Simulation summary

According to PBE, InGa₅P₆ (P1, #1) has a computed widest gap near the Fermi level of 1.107 eV and a computed gap between filled and empty levels of 1.107 eV. According to PBEsol, Ga₅AlAs₆ (P3m1, #156) has a computed widest gap near the Fermi level of 0.533 eV and a computed gap between filled and empty levels of 0.533 eV. According to rSCAN, InGaAlN3 (P3m1) has a computed widest gap near the Fermi level of 1.229 eV and a computed gap between filled and empty levels of 1.229 eV. According to HSE06@PBE, neutral antisite Si on the Ge sublattice (site 6 of 6) in SnSi₅Ge₆ (Pm, #6) (24-atom cell) has a computed widest gap near the Fermi level of 0.849 eV and a computed gap between filled and empty levels of 0.849 eV. According to PBEsol, Pb substituting for Al in AlIn3N4 (P-43m) (1 in 4) has a computed widest gap near the Fermi level of 0.697 eV and a computed gap between filled and empty levels of 0.000 eV. At the PBEsol level, neutral antisite In on the Ga sublattice in InGaS₃ (R32, #155) (30-atom cell) (remark: doubtful: the k-points may have missed a band edge, or a crossing of bands) shows a computed widest gap near the Fermi level of 0.586 eV and a computed gap between filled and empty levels of 0.586 eV. In experiments on undoped InGaS3 (P61), the band gap is 2.73 eV (imaging spectroscopic ellipsometry). At the LDA level, a substitutional S impurity at the N site (site 3 of 4) in ordered Sc₀.₅In₀.₅N (P2/m, #10) (1 in 12) shows a computed widest gap near the Fermi level of 1.262 eV and a computed gap between filled and empty levels of 0.000 eV. At the r2SCAN level, ordered NaCl₀.₈Br₀.₂ (R3̄m, #166) shows a computed widest gap near the Fermi level of 5.108 eV and a computed gap between filled and empty levels of 5.108 eV. At the PBE level, GeSb2Se2Te2 (R3m) shows a computed widest gap near the Fermi level of 0.253 eV and a computed gap between filled and empty levels of 0.253 eV. At the PBE level, a neutral Al vacancy (site 6 of 9) in Al₁₂As₉SbP₂ (Pm, #6) (24-atom cell) shows a computed widest gap near the Fermi level of 1.136 eV and a computed gap between filled and empty levels of 0.000 eV. At the LDA level, ScAlO₃ (scandium orthoaluminate) (R3c, #161) shows a computed widest gap near the Fermi level of 4.584 eV and a computed gap between filled and empty levels of 4.584 eV. At the PBE0@PBE level, RuSbAs (Pmn2₁, #31) (under -1% of biaxial strain in the (010) plane (on the ordered crystal's own axes)) shows a computed widest gap near the Fermi level of 1.227 eV and a computed gap between filled and empty levels of 1.227 eV. According to r2SCAN, a neutral O vacancy (site 5 of 6) in Zn3InGaO6 (R3m) (33-atom cell) has a computed widest gap near the Fermi level of 0.951 eV and a computed gap between filled and empty levels of 0.951 eV. Experiment gives Zn3InGaO6 (amorphous) an optical gap of 2.95 eV (298 K, nominal target composition, film Zn content differs, Tauc plot). According to PBEsol, Hg₄TiGeSe₈ (C2, #5) has a computed widest gap near the Fermi level of 0.673 eV and a computed gap between filled and empty levels of 0.673 eV. According to r2SCAN, a substitutional C impurity at the N site (site 2 of 4) in GeSi₂N₄ (P2₁/m, #11) (12.5% C) has a computed widest gap near the Fermi level of 1.839 eV and a computed gap between filled and empty levels of 0.792 eV. According to HSE06@PBE, a neutral O interstitial in wurtzite ZnO (P63mc) (36-atom cell) has a computed widest gap near the Fermi level of 2.274 eV and a computed gap between filled and empty levels of 2.274 eV. Measurements on undoped ZnO (P63mc) find a band gap of 3.2 eV (300 K). At the WC level, a neutral Ba vacancy in beta-BaFe₂S₄ (I4/m, #87) (28-atom cell) shows a computed widest gap near the Fermi level of 0.235 eV and a computed gap between filled and empty levels of 0.000 eV. According to PW91, MgZnO2 (P3m1) has a computed widest gap near the Fermi level of 1.507 eV and a computed gap between filled and empty levels of 1.507 eV. Experimentally, Mg0.5Zn0.5O (alloy) has a band gap of 4.5 eV (film). At the r²SCAN+D3(BJ)-ATM level, Ba₂BiTaO₆ (Pm, #6) shows a computed widest gap near the Fermi level of 2.411 eV and a computed gap between filled and empty levels of 2.411 eV. Measurements on Ba2BiTaO6 (R-3) find a band gap of 3.2 eV (film, 40 nm, optical absorption). According to HSE06@PBE, elpasolite caesium silver bismuth bromide has a computed widest gap near the Fermi level of 2.048 eV and a computed gap between filled and empty levels of 2.048 eV. As measured, it has a band gap of 1.95 eV (double perovskite). According to LAK, a substitutional Sn impurity at the In site in cubic indium digermanate (1 in 8) has a computed widest gap near the Fermi level of 1.849 eV and a computed gap between filled and empty levels of 0.000 eV. Experimentally, undoped In2Ge2O7 (C2/m) has a band gap of 4.43 eV. At the HSE06@PBE level, a neutral Zn-on-Te antisite in Zn4S2SeTe (Pm) (32-atom cell) shows a computed widest gap near the Fermi level of 1.231 eV and a computed gap between filled and empty levels of 1.231 eV. At the PBEsol level, a neutral Ga vacancy in GaAl3O6 (R3) (40-atom cell) shows a computed widest gap near the Fermi level of 4.213 eV and a computed gap between filled and empty levels of 0.000 eV. Experiment gives GaAl3O6 (alloy, R-3c) a band gap of 7.88 eV (film, XPS energy-loss onset). At the HSE06 level, a substitutional As impurity at the S site in B1 magnesium monosulfide (12.5% As) shows a computed widest gap near the Fermi level of 1.985 eV, a computed gap between filled and empty levels of 0.000 eV, a net spin moment of the cell of 1 μB and a largest spin moment on one atom of 0.344 μB. According to PBEsol, neutral antisite C on the Si sublattice (site 2 of 4) in ordered Sn₀.₂Si₀.₈C (R3m, #160) (30-atom cell) has a computed widest gap near the Fermi level of 0.353 eV and a computed gap between filled and empty levels of 0.353 eV. At the r2SCAN level, a neutral Mn vacancy in MgMnO₂ (C2/m, #12) (32-atom cell) shows a computed widest gap near the Fermi level of 1.261 eV and a computed gap between filled and empty levels of 0.381 eV. According to HSE06@PBE, MgSn₂O₃ (P2₁/m, #11) has a computed widest gap near the Fermi level of 1.919 eV and a computed gap between filled and empty levels of 1.919 eV. At the LDA level, ordered SnS₁.₅Se₀.₅ (Ima2, #46) shows a computed widest gap near the Fermi level of 0.629 eV and a computed gap between filled and empty levels of 0.629 eV. At the LDA level, a substitutional S impurity at the P site (site 6 of 6) in GaAl₅P₆ (Pm, #6) (1 in 12) shows a computed widest gap near the Fermi level of 1.329 eV and a computed gap between filled and empty levels of 0.000 eV. At the HSE06@PBE level, a substitutional F impurity at the O site in NaNO₂ (sodium nitrite) (Imm2, #44) (1 in 16) shows a computed widest gap near the Fermi level of 2.986 eV, a computed gap between filled and empty levels of 2.986 eV, a net spin moment of the cell of 1 μB and a largest spin moment on one atom of 0.266 μB. Measurements on undoped NaNO2 (Imm2) find an optical gap of 3.14 eV (293 K). At the r2SCAN level, ordered Mg₀.₂Cd₀.₈Se₀.₆Te₀.₄ (Cm, #8) shows a computed widest gap near the Fermi level of 1.259 eV and a computed gap between filled and empty levels of 1.259 eV. According to HSE06, a neutral O vacancy (site 5 of 9) in rhombohedral C3S (R3m, #160) (27-atom cell) has a computed widest gap near the Fermi level of 3.685 eV and a computed gap between filled and empty levels of 3.685 eV.